Computed values

[MACE-MPA-0 (machine-learned potential)] rhombohedral CuGaO2 (space group R3m), ε_[1-100] = +1%, uniaxial: strain energy = 0.355 meV atom⁻¹, axial stress under uniaxial loading (tensile positive) = 0.908 GPa
[WC] MoPtS4, sheet: workfunction = 5.43 eV
[PBE+U] triclinic NaLiCrO3 (space group P1): formation enthalpy = -2.12 eV atom⁻¹
[PW91] SnBiSbTe4, sheet (remark: doubtful: it includes the strain energy of another functional's geometry): formation enthalpy = -0.20 eV atom⁻¹
[DFT-PBE] orthorhombic Ti5TaO10 (space group Amm2): density of electronic states g(E) within roughly 0.4 eV on either side of the Fermi level = 0.464 states/eV per atom
[PET-MAD-S 1.6 (machine-learned potential)] orthorhombic Ba2ZrTiO6 (space group Amm2), ε_[100] = +1%, uniaxial: cell volume per atom = 14.1 Å³ per atom
[rev-vdW-DF2] Pb4SSeTe2, sheet (remark: doubtful): orientationally averaged effective hole mass (harmonic average) = 0.278 m_0
[DFT-PBEsol] orthorhombic InS (space group Pnnm), started as Pnnm: compression modulus = 33 GPa
[DFT-PBEsol] orthorhombic Fe4Co3Ni (space group Cmmm): cell volume per atom = 11.1 Å³ per atom
[DFT-PBEsol] rhombohedral MnS (space group R-3m), (0001) biaxial strain, ε = -0.8%: lattice parameter a = 3.544 angstrom, unit-cell parameter c = 8.717 angstrom, ρ = 4.571 g cm⁻³, average nearest-neighbor distance = 2.509 angstrom, shortest center-to-vertex distance in the Mn coordination polyhedron = 2.509 angstrom, longest Mn–neighbour distance in the first coordination sphere = 2.509 angstrom [observed: unstrained MnS (Fm-3m): density 4 g/cm³]
[DFT-PBEsol] orthorhombic CsCu2Br3 (space group Cmcm), ε_[010] = +0.5%, uniaxial: cell volume per atom = 28.2 Å³ per atom [observed: unstrained CsCu2Br3 (Cmcm): volume 29.52 Å³/atom (diffraction)]
[DFT-PBE] monoclinic TaNbO5 (space group P2_1/m), (001) biaxial strain, ε = -1.5%: calculated smallest direct gap = 2.161 eV
[DFT-PBE] orthorhombic Sc2InYN4 (space group Cmmm): compression modulus = 176 GPa
[DFT-PBE] MgSnO2 (space group P4/nmm): m_e* = 0.42 m_0
[DFT (r2SCAN)] cubic CsPbCl3 (space group Pm-3m): ρ = 4.055 g cm⁻³, average nearest-neighbor distance = 3.073 angstrom, lattice parameter a = 5.676 angstrom, ⟨d_NN⟩ (Cl site, 2-fold coordination) = 2.838 angstrom [observed: density 4.168 g/cm³ (cubic perovskite, 323 K, X-ray), a = 5.61 Å (cubic perovskite)]
[DFT-PBEsol] TiSSe, sheet, lattice parameters set to SnSSe values (remark: doubtful): CBM depth below vacuum = 5.39 eV
[PBE+D3(BJ)] NbW3SSe7 (space group P3m1), +2% uniaxial strain along [1-100]: average Poisson strain = -0.361 %
[PET-OMat-S (machine-learned potential)] monoclinic Mn5Fe5B4Si2 (space group Cm), (001) biaxial strain, ε = -1%: cell volume per atom = 9.7 Å³ per atom
[PET-OMat-S (machine-learned potential)] orthorhombic Fe3Co2Ni (space group Cmmm): formation enthalpy = -0.01 eV atom⁻¹
[optB86b-vdW] tetragonal Pb2HfTiO6 (space group P4/mmm), 3 GPa: m_e* = 0.75 m_0
[DFT-PBE] tetragonal MgScS2I (space group I-4m2) (remark: doubtful; without LO-TO splitting): top zone-centre optical mode = 478 cm-1
[DFT (LDA)] TiO2-II, ε_[001] = +0.5%, uniaxial: cell volume per atom = 10.0 Å³ per atom [observed: unstrained TiO2 (P42/mnm): volume 10.41 Å³/atom (diffraction)]
[r²SCAN+D3(BJ)] CdZnCl2Br2 (space group Cm), +1% biaxial strain in the (100) plane: lattice parameter a = 12.29 angstrom, b lattice parameter = 3.811 angstrom, unit-cell parameter c = 6.625 angstrom, ρ = 4.475 g cm⁻³, average nearest-neighbor distance = 2.559 angstrom, shortest center-to-vertex distance in the Zn coordination polyhedron = 2.463 angstrom
[DFT (LDA)] tetragonal CuGaSi (space group P4/nmm) (remark: without LO-TO splitting): top zone-centre optical mode = 329 cm-1